First-principles data

r²SCAN+rVV10 predicts that NiWF$_6$ (R$\bar{3}$) has an atomic volume of 12 Å³/atom.

r²SCAN+D4 predicts that K$_2$AsOF$_5$ (I4mm) has a static dielectric constant κ of 5.

MS2 predicts that KSrCO$_3$F (P$\bar{6}$m2) has an atomic volume of 16 Å³/atom. Experiment gives it a volume of 16.07 Å³/atom (293 K, diffraction).

PBE0@PBE gives Ga3P2As (P3m1) (-0.75% biaxial strain in the (0001) plane) a calculated E$_g$^dir of 2.889 eV.

r²SCAN predicts that CuYS$_2$ (Pnma) has a mass density of 4.440 g/cm^3, an average nearest-neighbour interatomic distance of 2.383 angstrom, a unit cell dimension a of 5.743 angstrom, a lattice constant b of 3.917 angstrom, a lattice parameter c of 14.40 angstrom and a ⟨d⟩ from the Y site to its 3 NNs of 2.681 angstrom. When it is measured, a = 13.453, b = 3.981, c = 6.291 Å (X-ray diffraction, on the paper's own axes).

MACE-MPA-0 (machine-learned potential) predicts that Y3O4I (P4/mmm) (remark: without LO-TO splitting) has a maximum zone-center phonon frequency (no LO-TO splitting) of 543 cm⁻¹.

GGA-PBEsol gives A15 Mo$_3$Sn (Pm$\bar{3}$n) (+0.8% biaxial strain in the (110) plane) a calculated energy gap of 0.0 eV.

LDA+U predicts that InBiV2O8 (I-4m2) (remark: doubtful: the cell and its end members may not have kept one structure) has a mixing energy relative to BiVO$_4$ and InVO$_4$ in the I41/amd structure of 30.65 meV/atom.

r²SCAN gives Rh$_7$Ga (Fm$\bar{3}$m) (+2.4% uniaxial strain along [001]) a lowest ω$_{opt}$(Γ) (< 0 if imaginary) of 105.5 cm⁻¹.

GGA-PBEsol predicts that Cu$_3$In$_2$Ge (P6/mmm) (remark: without LO-TO splitting) has a maximum zone-center phonon frequency (no LO-TO splitting) of 238 cm⁻¹.

HSE06+D3(BJ) gives HfSSe (P3m1) an atomic volume of 22 Å³/atom.

GGA-PBEsol gives ordered In$_{0.5}$Ga$_{0.25}$Al$_{0.25}$P (P3m1) an atomic volume of 23 Å³/atom.

r²SCAN predicts that Be$_3$Zn$_3$SeTe$_5$ (P3m1) has a lowest ω$_{opt}$(Γ) (< 0 if imaginary) of 31.59 cm⁻¹, a directionally averaged lattice thermal conductivity κ$_L$ at room temperature of 13.56 W/(m·K), a basal-plane (⊥ c) lattice thermal conductivity at room temperature of 15.93 W/(m·K) and an orientation-averaged phonon thermal conductivity at room temperature for isotopically pure material of 14.41 W/(m·K).

DD-RSH-CAM gives SrZn$_2$F$_6$ (P$\bar{3}$1m) a calculated E$_g$^dir of 11.93 eV.

MACE-MPA-0 (machine-learned potential) gives ordered ScCuSTe$_{0.5}$Se$_{0.5}$ (Cm) (remark: without LO-TO splitting) a maximum zone-center phonon frequency (no LO-TO splitting) of 283 cm⁻¹.

SevenNet-0+D3(BJ) (machine-learned potential) gives ThTeF$_2$ (Pmmn) (remark: without LO-TO splitting) a maximum zone-center phonon frequency (no LO-TO splitting) of 363 cm⁻¹.

r²SCAN+SOC gives YTi$_2$Rh$_3$ (P4/mmm) a heat of formation of -0.8 eV/atom.

DD-r²SCANH predicts that Ba2CaZn3O3S3 (R3) (-3% biaxial strain in the (0001) plane) has a calculated E$_g$^dir of 4.737 eV.

HSE06+BSE predicts that Cl4InK2Rb (P2/m, #10) has a binding energy E$_b$ of the lowest-energy direct exciton of 1.048 eV, an E$_X$ (lowest bright state) of 3.335 eV and a refractive index n at 589 nm with electron-hole interaction of 1.994.

GGA-PBEsol predicts that VInPF6 (P3) has a CBM effective mass of 1.43 mₑ.

HSE gives KI$_2$ (C2/m) a calculated energy gap of 2.8 eV.

B3LYP predicts that cubic antiperovskite Ca$_3$NBi (at 0.5 GPa) has a calculated energy gap of 1.6 eV.

HSE06+D3(BJ) predicts that HfSeTe (P-3m1) has an atomic volume of 26 Å³/atom.

MACE-MPA-0 (machine-learned potential) predicts that BiVO$_4$ (bismuth orthovanadate) (I4$_1$/a) (on the lattice of InVO4) has a lowest ω$_{opt}$(Γ) (< 0 if imaginary) of 48.94 cm⁻¹.

HISS predicts that YbLuCo$_4$ (I$\bar{4}$m2) (remark: doubtful: it includes the strain energy of another functional's geometry) has a mixing energy relative to YbCo$_2$ and LuCo$_2$ in the Fd$\bar{3}$m structure of 28.44 meV/atom.

OFR2 predicts that SnGe$_4$C (Imm2) (at 3 GPa) has a density of states within about 0.2 eV of the Fermi energy of 0.136 states/eV per atom.

r²SCAN-L gives Mg$_4$IrCu (I422) a density of states within about 0.4 eV of the Fermi energy of 0.294 states/eV per atom.

GGA-PBEsol gives LiVOsSi (F$\bar{4}$3m) (remark: without LO-TO splitting) a maximum zone-center phonon frequency (no LO-TO splitting) of 500 cm⁻¹.

DD-RSH-CAM gives MgIn2Cl4 (C2/m) a calculated E$_g$^dir of 3.840 eV.

revTPSS gives Y$_2$CuSn (P4/mmm) a density of states within about 0.2 eV of the Fermi energy of 0.903 states/eV per atom and a mean magnitude of the group velocity on the Fermi surface of 2.825 10⁵ m/s.

HSE03 predicts that Y$_2$AlN$_3$ (P$\bar{3}$m1) has a calculated E$_g$^dir of 2.342 eV.

DFT-LDA predicts that CuGa$_3$As$_2$Se$_2$ (P$\bar{4}$m2) has a heat of formation of -0.4 eV/atom.